First-principles data

Task: estimate the r2SCAN+D4 result for Bi2GeS4 in R3m.
Answer: formation energy per atom -0.32 eV/atom

Task: estimate the r2SCAN result for orthorhombic ordered Hg0.25Zn0.75O in Pmn21, No. 31.
Answer: average volume per atom 13.1 Å³ per atom

Task: estimate the r2SCAN result for monoclinic CuSi2P3 in Cc, No. 9.
Answer: G 66 GPa and Young's modulus E 164 GPa

Q: What does r2SCAN give for Zr5Ir3 in P6122?
A: The mean formation energy of a set of vacancies is 1.97 eV.

Q: What does r2SCAN+rVV10 give for SrAuSb in P63/mmc?
A: The average volume per atom is 27.7 Å³ per atom.
Experimentally, SrAuSb (P63/mmc) has a volume of 27.40 Å³/atom (diffraction).

Task: estimate the HSE06 result for perovskite lanthanum yttrium oxide.
Answer: calculated direct band gap 6.33 eV

Q: What does r2SCAN give for a chlorine interstitial defect (Cl_{i}) in cubic Y4CoGa12 in Im-3m, No. 229?
A: The relaxation volume of one Cl interstitial is 31.7 Å³ and the net spin moment change of the simulation cell after inserting one chlorine atom is 0.00 Bohr magnetons.

Q: What does r2SCAN+rVV10 give for orthorhombic bismuthyl nitrate(100) in Aem2, No. 39?
A: The surface energy σ is 0.17 J/m^2.

Q: What does r2SCAN+U give for a neutral vacant oxygen site (Va_{O}) in trigonal Cr2UO6 in P-31m, No. 162 (O-rich)?
A: The E_f is 3.97 eV.

Q: What does r2SCAN disordered spins give for tetragonal MnCoAl2 in P4/mmm, No. 123 (transition: Curie)?
A: The TC^MFA (disordered spins) is 580 K.

Q: What does r2SCAN give for Ca5Sb2Te2 in Cmce?
A: The K0 is 38 GPa.

Q: What does r2SCAN give for tetragonal Sr2InNbO6 in I4/m, No. 87?
A: The calculated electronic band gap is 4.31 eV.

Task: estimate the r2SCAN result for fluorite-type nickel disilicide(111) (remark: on (111), O next to Si, H to Ni and Si).
Answer: r2SCAN energy of H2O fragments coadsorbed on neighboring sites -1.03 eV

Task: estimate the r2SCAN+rVV10 result for orthorhombic Na2AgP in Cmcm, No. 63.
Answer: magnetic moment per atom 0.00 Bohr magnetons per atom

Task: estimate the r2SCAN result for monoclinic CuNbO3 in C2/m, No. 12.
Answer: formation energy per atom -2.13 eV/atom

Task: estimate the the study of doping limits (r2SCAN, against HSE06's band edges) result for trigonal SrMg2N2 in P-3m1, No. 164.
Answer: n-type dopability limit below the conduction-band minimum (CBM) 0.21 eV, p-type Fermi level limit above Ev 0.43 eV and larger of the n-type and p-type doping limits 0.43 eV

Task: estimate the HSE06 result for orthorhombic Sr4Ga6O13 in Iba2, No. 45.
Answer: n-type Fermi surface complexity factor Nv*K* from HSE06 1, HSE06 conduction-band effective mass in the light-mass direction 0.31 m_e, effective mass m* of electrons along the axis of largest mass from the HSE06 hybrid functional 0.35 m_e, HSE06 minimum direct CB1–CB2 splitting near the CBM 1.82 eV, assured Fermi surface complexity factor for electrons from HSE06 1 and assured conduction-band density of states effective mass at the HSE06 level 0.32 m_e

Q: What does r2SCAN give for orthorhombic CaGe2O5 in Pbam, No. 55?
A: The magnetic moment per atom is 0.00 Bohr magnetons per atom.

Task: estimate the r2SCAN, harmonic result for tetragonal BaCu2Ga2 in I4/mmm, No. 139.
Answer: lowest zone-center optical phonon frequency from r2SCAN (imaginary modes shown as negative) -41 cm^-1, r2SCAN maximum zone-center phonon frequency without the nonanalytic correction 222 cm^-1, minimum r2SCAN phonon frequency at cell-doubling zone-boundary points (negative if imaginary) -52 cm^-1, max. imag. phonon freq. (r2SCAN, listed as negative, 0 if none) -52 cm^-1 and maximum phonon frequency (r2SCAN) 223 cm^-1

Q: What does r2SCAN give for zircon-type cerium(IV) silicate?
A: The magnetic moment per atom is 0.00 Bohr magnetons per atom.

Q: What does HSE06 give for rhombohedral Mg2CdWO6 in R3, No. 146?
A: The calculated direct band gap is 4.38 eV.

Task: estimate the r2SCAN result for monoclinic LiBiSi2O6 in C2/c, No. 15.
Answer: average volume per atom 11.6 Å³ per atom

Q: What does r2SCAN give for orthorhombic AgMgF3 in Pnma, No. 62?
A: The mass density is 5.28 g/cm³, the E_compound − E_competing phases is -11 meV atom⁻¹ and the atomisation energy per atom is 4.22 eV/atom.

Q: What does G0W0@r2SCAN (with r2SCAN's spin-orbit coupling added) give for Ag2CdGeS4 in Pmn21?
A: The calculated min. direct gap (G0W0, incl. SOC) is 1.85 eV and the calculated direct QP gap minus fundamental QP gap (G_0W_0, SOC included) is 0.00 eV.

Task: estimate the r2SCAN result for orthorhombic TiRh2 in Pnma, No. 62.
Answer: elongation of the equilibrium morphology 1.01, flatness of the Wulff construction 1.01, surface area fraction of the dominant form on the equilibrium crystal shape 19.2 %, weighted surface energy of the Wulff shape 2.39 J/m^2, energy of formation for a particle 5 nanometres in size -0.522 eV/atom and sphericity Ψ of the equilibrium particle shape 0.97

Q: What does r2SCAN give for orthorhombic In24V7PO56 in Fmm2, No. 42?
A: The magnetic moment per atom is 0.00 Bohr magnetons per atom.

Q: What does r2SCAN, from the Fermi surface give for LaRh6GaGe3 in P-6m2?
A: The average Drude plasma frequency is 2.96 eV.

Q: What does r2SCAN give for rhombohedral Ba16WGe16Si15 in R3, No. 146?
A: The average volume per atom is 26.8 Å³ per atom.

Task: estimate the r2SCAN result for low-temperature argyrodite Cu8GeS6(010).
Answer: ionization potential 5.29 eV

Task: estimate the HSE06+D3 result for rhombohedral ScInTe3 in R3m, No. 160.
Answer: calculated electronic band gap 1.16 eV

Task: estimate the r2SCAN+rVV10 result for Ni2Te4Br in R-3m.
Answer: G 21 GPa and Young's modulus E 55 GPa

Task: estimate the the study of a defect (r2SCAN, against HSE06's band edges) result for copper substituting for silicon (Cu_{Si}) in 6H-silicon carbide.
Answer: E_f(defect) at EF = (EV + EC)/2 for the most favorable chemical potentials 4.66 eV